Computed values

| formula | space group | system | experimental value | functional | remark | result |
|---|---|---|---|---|---|---|
| K2SnGeF6 | #6 | - | - | G0W0 with the Bethe-Salpeter equation (from r2SCAN) | - | calculated optical energy gap from BSE on top of G0W0 5.32 eV; lowest G₀W₀-BSE excitation energy at Q = 0 5.40 eV; calculated electron–hole binding energy counted in the optical gap E_opt 1.43 eV |
| rhombohedral LaFeO3 | R-3c | - | LaFeO3 (Pnma): formation enthalpy -1374 kJ/mol (298 K) | r2SCAN | - | formation enthalpy -2.8 eV atom⁻¹ |
| Ni4H | #215 | - | - | r2SCAN | - | formation enthalpy 0.1 eV atom⁻¹ |
| LaPaO4 | P4/mmm | - | - | r2SCAN | - | formation enthalpy -3.9 eV atom⁻¹ |
| PbTiTeO6 | #149 | - | - | HSE06 | - | calculated smallest direct band-gap energy Eg,dir 2.78 eV |
| NaNiCoF6 | Cm | - | - | r2SCAN+U | - | calculated smallest direct band-gap energy Eg,dir 2.20 eV |
| CrTaO4 | P2/c | - | - | r2SCAN | - | formation enthalpy -2.8 eV atom⁻¹ |
| Mn4Ni3Sb4 | P-43m | - | - | r2SCAN | - | cell volume per atom 18 A^3/atom |
| NaV3Co2Sn6 | #191 | - | - | a learned potential, which relaxed it where DFT didn't | - | MLIP equilibrium volume V0 19.78 A^3/atom; formation energy after relaxation with a machine-learned potential only 0.042 eV atom⁻¹; energy above hull (E_hull) from relaxation with only a machine learning interatomic potential 217 meV/atom |
| Ca2Au9Zn8 | #166 | - | - | r2SCAN | - | cell volume per atom 18 A^3/atom |
| RhN | Fm-3m | - | - | r2SCAN | the magnetic order is undecided | net spin moment 0.1 μ_B/atom |
| LiLaS2 | #19 | - | - | r2SCAN | - | formation enthalpy -2.1 eV atom⁻¹ |
| Ge(TeO3)2 | P21/c | - | - | HSE06 | - | net spin moment 0.0 μ_B/atom |
| MnPt3O7 | R-3 | - | - | r2SCAN+U+rVV10 | - | formation enthalpy -0.8 eV atom⁻¹ |
| Li2LuScO4 | #13 | - | - | HSE06 | - | calculated smallest direct band-gap energy Eg,dir 6.02 eV |
| K2Tl4Cu3Cl10 | #25 | - | - | r2SCAN | - | formation enthalpy -1.2 eV atom⁻¹ |
| Cu2S | #14 | - | formation enthalpy -19 kcal/mol (crystalline, from alpha sulfur) | r2SCAN+rVV10 | - | formation enthalpy -0.2 eV atom⁻¹ |
| HfTi3Ge | I4/mmm | - | - | r2SCAN | - | maximum on-site magnetic moment 0.71 μB; μ0M 0.16 T; unsigned degree of spin polarisation at EF 13 % |
| tetragonal CrB | - | - | - | r2SCAN | - | shear modulus μ 243 GPa; E 562 GPa |
| LiBeBN2 | #66 | - | - | r2SCANh | - | calculated smallest direct band-gap energy Eg,dir 5.36 eV; calculated density 1.87 g/cc; decomposition energy ΔEd (compound minus competing phases) 82 meV/atom |
| Pb2HgWO6 | C2 | - | - | r2SCAN | - | calculated density 9.16 g/cc; atomisation energy per atom 4.67 eV atom⁻¹ |
| U9C3P2S4 | #157 | - | - | r2SCAN | - | formation enthalpy -1.2 eV atom⁻¹ |
| VNi3Al2 | #164 | - | - | PBE | - | incompressibility 173 GPa |
| BaSrAs2 | #19 | - | - | PBE | - | calculated Eg 0.9 eV |
| Li2GeF6 | #162 | - | - | r2SCAN+rVV10 | - | formation enthalpy -2.9 eV atom⁻¹ |
| CoAsS | #198 | - | - | PBE | - | formation enthalpy -0.5 eV atom⁻¹ |
| CeGeO4 | I41/a | - | - | r2SCAN+U | - | incompressibility 178 GPa |
| RbYbLuF6 | #107 | - | - | HSE06 | - | calculated Eg 0.8 eV |
| CoF4 | #13 | element: Li | - | r2SCAN+U | - | mean binding energy of lithium in the interstices 6.90 eV atom⁻¹; V_avg for Li intercalation 6.90 V; volume increase of the Li-filled structure relative to the unfilled host 2.7 %; incorporated Li content x (atoms/f.u.) 0.5; energy of the Li-filled structure relative to competing phases 22 meV/atom |
| TlLaMnO4 | #129 | - | - | r2SCAN | - | cell volume per atom 15 A^3/atom |
| Hf2N2Te | P-3m1 | - | - | r2SCAN | - | net spin moment 0.0 μ_B/atom |
| Cs2NbPb2Sn3 | #63 | - | - | r2SCAN | - | net spin moment 0.0 μ_B/atom |